Simulation summary

zinc-blende GaAs in F-43m by PBE+D4 → computed band gap 0.37 eV [measured: band gap = 1.42 eV (cubic, direct)]
rhombohedral ordered CdS<sub>0.5</sub>Se<sub>0.5</sub> in R3m, (0001) in-plane biaxial strain of -2% by DFT (PBEsol) → computed band gap 0.55 eV
monoclinic HfTi<sub>2</sub>VO<sub>8</sub> in Cm, +3% equibiaxial strain in (001), other strain components zero by DFT (PBE) → computed band gap 0.34 eV
monoclinic YSc<sub>7</sub>N<sub>8</sub> in P2/m, (001) in-plane biaxial strain of -1.5% by DFT (PBEsol) → computed band gap 0.00 eV
α-GeTe in R3m by DFT (PBE) → computed band gap 0.41 eV [measured: optical gap = 0.5 eV]
scrutinyite-type SnO<sub>2</sub> by GW (G0W0 from PBE) → computed band gap 2.52 eV [measured: SnO2 (Pbcn): band gap = 3.74 eV (film, optical transmission)]
cubic FeCoZnSi in F-43m, pressure: 6 GPa by SCAN → computed band gap 0.00 eV
MnP-type WP in Pnma, -1% uniaxial strain along [100] by DFT-LDA → computed band gap 0.00 eV [measured: unstrained WP (B31, Pnma): band gap = 0 eV (a metal, no gap)]
orthorhombic ordered NbW<sub>0.5</sub>Mo<sub>0.5</sub>S<sub>4</sub> in Pmm2, (010) in-plane biaxial strain of -2% by optB88-vdW → computed band gap 0.00 eV
tetragonal KBiHf<sub>2</sub>S<sub>6</sub> in P4/mmm by HSE06@PBE → computed band gap 0.94 eV
orthorhombic Zr<sub>3</sub>Ge<sub>3</sub>N<sub>8</sub> in Imm2, uniaxial strain ∥ [001]: -1% by HSE06@PBE → computed band gap 1.71 eV
tetragonal BiAlO<sub>3</sub> in P4mm by rev-vdW-DF2 → computed band gap 1.92 eV